| Crystal | Symmetry | System | Functional | Remark | Result | experiment |
|---|---|---|---|---|---|---|
| BaFe2O4 | P63 | - | DFT-r2SCAN | - | volume 15.9 Å³ per atom | BaFe2O4 (Cmc21): volume 15.47 Å³/atom (diffraction) |
| HoMnPS | #186 | - | r2SCAN+rVV10 | 4f moments left out | net moment 0.00 μB per atom | - |
| HfInPSe6 | #182 | - | r2SCAN+rVV10 | - | volume 26.6 Å³ per atom | - |
| RhS4V | #1 | - | r2SCAN+rVV10 | - | energy of formation -0.79 eV per atom | - |
| Ga3LaO3 | #7 | - | DFT-r2SCAN | - | density 6.68 g/cm³; energy above competing phases 95 meV/atom; cohesive energy 5.02 eV/atom; states at Fermi level 0.10 per eV per atom | - |
| SrGa2Ge2O8 | P21/c | start: r²SCAN | GW (G₀W₀@r2SCAN) | - | calculated band gap 6.29 eV | - |
| Hf2MoO7 | #14 | - | r2SCAN+rVV10 | - | density 7.79 g/cm³; energy above competing phases 24 meV/atom; cohesive energy 7.07 eV/atom | - |
| S2SeTl6 | #157 | - | HSE06+D3 | - | calculated least direct gap 1.52 eV; calculated band gap with spin-orbit coupling 1.13 eV; density 8.97 g/cm³; energy above competing phases -3 meV/atom | - |
| BiAlO3 | P212121 | - | DFT-r2SCAN | - | calculated least direct gap 3.48 eV | - |
| CuScSiS4 | I-4 | (301) surface | DFT-r2SCAN | - | surface energy 0.37 J/m² | - |
| Al2GaO6Sc | #33 | - | DFT-r2SCAN | - | net moment 0.00 μB per atom | - |
| Be5N4Zn | #160 | - | DFT-r2SCAN | - | bulk modulus 208 GPa | - |
| Cr5O12 | #60 | - | r2SCAN+U | - | density 3.12 g/cm³; energy above competing phases -7 meV/atom | - |
| CuS2Zr | #156 | - | DFT-r2SCAN | - | shear modulus 35 GPa; Young's modulus 94 GPa | - |
| IrLaO5Y | #62 | - | DFT-r2SCAN | - | energy of formation -2.58 eV per atom | - |
| Se2Te | #5 | - | r2SCAN+rVV10 | - | density 5.48 g/cm³; energy above competing phases -5 meV/atom; cohesive energy 2.65 eV/atom | - |